DFT results

## PbKCsF6 in P3m1, trigonal, -3% biaxial strain parallel to (0001), zero out-of-plane strain
OFR2 results
total energy per atom referenced to zero strain: 8.759 meV per atom
mean biaxial stress (tension positive): -2.516 GPa

## ordered In0.2Al0.8Sb0.2As0.8 in Imm2, orthorhombic, ε_biax = +0.5% in the (001) plane
DFT-PBEsol results
softest optical mode frequency at q = 0 (negative if unstable): 50.29 cm^-1

## Sn3AgSr in I4mm, tetragonal
DFT-HSE06 results
remark: without LO-TO splitting
top zone-centre optical mode: 175 cm^-1

## Cd2Pb3SeTe4 in R-3m, rhombohedral
MACE-MPA-0 (machine-learned potential) results
stiffness matrix element C44: 17.91 GPa
Poisson's ratio ν_H in the Hill approximation: 0.334
v_L (polycrystal): 2.899 km/s
polycrystalline transverse sound velocity: 1.448 km/s
elastic Debye temperature θ_D: 153.1 K

## Zr2TeSe3Cl4 in Cm, monoclinic
r2SCAN+D3(BJ) results
m_e*: 0.46 mₑ

## Hf3TaC4 in Cmmm
DFT-PBEsol results
electronic density of states near the Fermi level (within about 0.2 eV): 0.194 states/eV per atom
arithmetic mean of the Voigt and Reuss shear moduli: 212.9 GPa
polycrystalline Young's modulus (Hill): 507.3 GPa
Poisson's ratio ν_H in the Hill approximation: 0.191
v_L (polycrystal): 6.454 km/s
polycrystalline transverse sound velocity: 3.987 km/s

## ordered Ba0.5Sr0.5Zn0.5Cd1.5AlSi in P1, triclinic
mBEEF results
electronic density of states near the Fermi level (within about 0.4 eV): 0.262 states/eV per atom

## fergusonite NbLuO4, +2.4% axial strain in the [100] direction
DFT-HSE06 results
calculated bandgap: 5.36 eV

## D022 Al3Nb
BLYP results
calculated bandgap: 0.00 eV
experiment: Al3Nb (tI8 (Al3Ti type), I4/mmm): band gap 0 eV (a metal, no gap)

## PtSnVSe6 in Cm, monoclinic
r2SCAN+D3(BJ) results
electronic density of states near the Fermi level (within about 0.2 eV): 0.398 states/eV per atom
spin polarization near E_F: 54.39 %
largest atomic spin magnetic moment: 1.591 Bohr magnetons

## K2N3I in P4/mbm, tetragonal
DFT-PBEsol results
incompressibility: 19 GPa

## GaLiSeS in I212121, orthorhombic, ε_biax = +0.75% in the (001) plane
DFT-r2SCAN results
total energy per atom referenced to zero strain: 0.324 meV per atom
mean biaxial stress (tension positive): 0.315 GPa

## Sn3HfS7Se in R3m, rhombohedral
DFT-PBEsol results
stiffness matrix element C33: 82.58 GPa
stiffness matrix element C44: 22.90 GPa
Poisson's ratio ν_H in the Hill approximation: 0.241
v_L (polycrystal): 3.821 km/s
polycrystalline transverse sound velocity: 2.232 km/s
elastic Debye temperature θ_D: 257.4 K

## Rh3Ti2Mg in P4/mmm, tetragonal
DFT-HSE06 results
electronic density of states near the Fermi level (within about 0.2 eV): 0.523 states/eV per atom

## chalcopyrite SnZnP2, -1.5% axial strain in the [110] direction
DFT-r2SCAN results
softest optical mode frequency at q = 0 (negative if unstable): 85.52 cm^-1
orientation-averaged phonon thermal conductivity at 300 K: 39.16 W/m·K
phonon thermal conductivity perpendicular to the c-axis at 300 K: 38.34 W/m·K
c-axis lattice thermal conductivity at 300 K: 40.80 W/m·K
average lattice thermal conductivity of the isotopically pure crystal at 300 K: 45.25 W/m·K
experiment: unstrained SnZnP2 (I-42d): thermal conductivity 4.2 W/(m K) (polycrystal, 300 K, flash thermal diffusivity)

## K2LuAlO4 in P2/m
optB88-vdW results
cell volume per atom: 13.6 A^3/atom